Simulation summary

GGA-PBEsol run on orthorhombic CuAu11Si2 [Immm, No. 71], middle impurity pair finished: density of states within about 0.4 eV of the Fermi level = 0.310 states/eV per atom, interaction energy of the pair (negative for attraction) = -0.052 eV
r²SCAN run on tetragonal Pd7AlGe2(100) slab [I4/mmm, No. 139], 8.0 Å thick film finished: mean distance to the nearest neighbour = 2.503 Å, distance between the film's outermost nuclei = 6.401 Å, shortest distance between two atoms = 2.456 Å
GGA-PBEsol run on CaWO4 [C2/c], Lu substituting for Ca, 1 in 4 (remark: doubtful: it relaxed to a cell whose proportions differ from the given one's by over 8%) finished: substitution energy = 0.46 eV
r²SCAN run on orthorhombic YCuSnS3 [Ama2, No. 40] finished: lattice constant a = 10.29 Å, lattice constant b = 12.86 Å, lattice constant c = 4.001 Å
TM run on Pb3SnS4 [R-3m], (10-10) surface, 6.0 Å film (remark: doubtful: it includes the strain energy of another functional's geometry) finished: surface energy = 0.46 J/m²
GGA-PBEsol run on τ-MnAl [P4/mmm], Nb substituting for Al, 12.5% Nb finished: density of states within about 0.4 eV of the Fermi level = 0.871 states/eV per atom, spin polarisation near the Fermi level = -72.77 %, net spin moment of the cell = 12.93 μB, largest spin moment on one atom = 1.688 μB
r²SCAN run on monoclinic In5Ga3P4As4 [Cm, No. 8] finished: volume = 24.9 Å³ per atom
HSE run on orthorhombic Mo12PtSi3 [Pmmm, No. 47], neutral vacant molybdenum site (site 4 of 5), 32-site supercell, all Δμ = 0 relative to the elemental phases (remark: doubtful: it includes the strain energy of another functional's geometry) finished: formation energy = 3.12 eV
GFN1-xTB (tight binding) run on monoclinic SnSi5N8 [Pm, No. 6], neutral vacant silicon site (site 2 of 5), 28-atom supercell finished: theoretical gap between filled and empty levels = 0.594 eV
GGA-PBEsol run on trigonal MgZn3Te4(11-20) slab [P3m1, No. 156], 8.7 Å thick film finished: ionization potential = 5.49 eV
rVV10 run on zirconium monosulfide, (100)-oriented film, approximately 9 Å thick, with Te on the outermost S sites finished: density of states within about 0.2 eV of the Fermi level = 0.784 states/eV per atom
HSE run on monoclinic Mg3Au2Zn4(010) slab [C2/m, No. 12], 6.4 Å thick film finished: work function = 4.02 eV
vdW-DF3-opt1 run on cubic Mg6In2N [Fm-3m, No. 225] finished: density of states within about 0.2 eV of the Fermi level = 0.455 states/eV per atom
r²SCAN run on rhombohedral ScHfN2 [R-3m, No. 166], neutral hafnium antisite on the scandium site, 28-atom supercell finished: mean outward shift of the defect site's first shell of neighbours = -0.016 Å, largest shift of a host atom = 0.018 Å
MACE-MPA-0 (machine-learned potential) run on orthorhombic Pd5Te [Cmmm, No. 65] finished: shear modulus (Hill average) = 27.34 GPa, Young's modulus (Hill average) = 76.96 GPa, Poisson's ratio (Hill average) = 0.408, longitudinal speed of sound in a polycrystal = 3.965 km/s, transverse speed of sound in a polycrystal = 1.565 km/s, elastic Debye temperature = 208.0 K
GGA-PBEsol run on tetragonal WCo2Pt(100) slab [I-4m2, No. 119], 9.1 Å thick film finished: surface energy = 3.26 J/m²
GGA-PBEsol run on tetragonal VMo4Ir5(101) slab [P4/mmm, No. 123], 10.8 Å thick film finished: work function = 4.52 eV
HSE run on orthorhombic Zr2V3IrGa2 [Imm2, No. 44] finished: net magnetic moment = 0.76 μB per atom
r²SCAN run on MnNi2, (001)-oriented film, roughly 11 Å in thickness, a {100} face of the cubic parent, outermost manganese substituted with iron finished: theoretical band gap = 0.00 eV
GGA-PBEsol run on orthorhombic palladium diselenide [Pbca, No. 61], substitutional hafnium on the palladium site, substitution level 1/8 (remark: doubtful: it includes the strain energy of another functional's geometry) finished: substitution energy = -1.48 eV
HSE run on ilmenite-type ZnTiO3 [R-3], Y substituting for Ti, 1 in 8 finished: theoretical widest gap near the Fermi level = 4.255 eV, theoretical gap between filled and empty levels = 0.000 eV, net spin moment of the cell = 1 μB, largest spin moment on one atom = 0.123 μB [expt.: undoped ZnTiO3 (R-3): band gap 3.06 eV]
MS0 run on orthorhombic HgZn4S3Se2(100) slab [Imm2, No. 44], 7.9 Å thick film finished: ionization potential = 5.84 eV
GGA-PBEsol run on Sr2SiO4 [P21/m] (remark: doubtful) finished: hole mass (harmonic mean over directions) = 3.103 m_e
r²SCAN run on tetragonal BaIn4Ga3 [P4/mmm, No. 123], neutral vacant indium site, 32-site supercell, all Δμ = 0 relative to the elemental phases (remark: doubtful) finished: formation energy = 0.58 eV
HISS+SOC run on monoclinic In3BiSe(010) slab [P2_1/m, No. 11], 8.9 Å thick film finished: theoretical band gap = 0.49 eV
GGA-PBEsol run on tetragonal Ir2Co(110) slab [I4/mmm, No. 139], 9.4 Å thick film finished: surface energy = 3.25 J/m²
PET-OMAD-S (machine-learned potential) run on hexagonal scandium monotelluride [P6_3/mmc, No. 194], substitutional boron on the tellurium site (site 2 of 2), substitution level 1/16 finished: substitution energy = 2.31 eV
BEEF-vdW run on cubic Nb4InTe4Se4 [F-43m, No. 216] finished: theoretical band gap = 0.00 eV
LDA run on Bi4As2S3 [P-3m1], Te substituting for S (3-fold site), 1 in 12 finished: theoretical widest gap near the Fermi level = 0.290 eV, theoretical gap between filled and empty levels = 0.290 eV
HSE run on chalcopyrite cadmium tin arsenide [I-42d, No. 122], substitutional lithium on the tin site, substitution level 1/8 finished: theoretical widest gap near the Fermi level = 0.308 eV, theoretical gap between filled and empty levels = 0.000 eV [expt.: undoped CdSnAs2 (chalcopyrite, I-42d): band gap 0.26 eV (0 K)]
HSE run on CaCo4As2 [P42/mnm] (remark: doubtful: the cells may be in different spin or electronic states, so their differences needn't come from the stated change) finished: largest spin moment on one atom = 1.903 μB
GGA-PBEsol run on Mg2Er [P63/mmc] finished: volume = 26.1 Å³ per atom [expt.: volume 25.20 Å³/atom (diffraction)]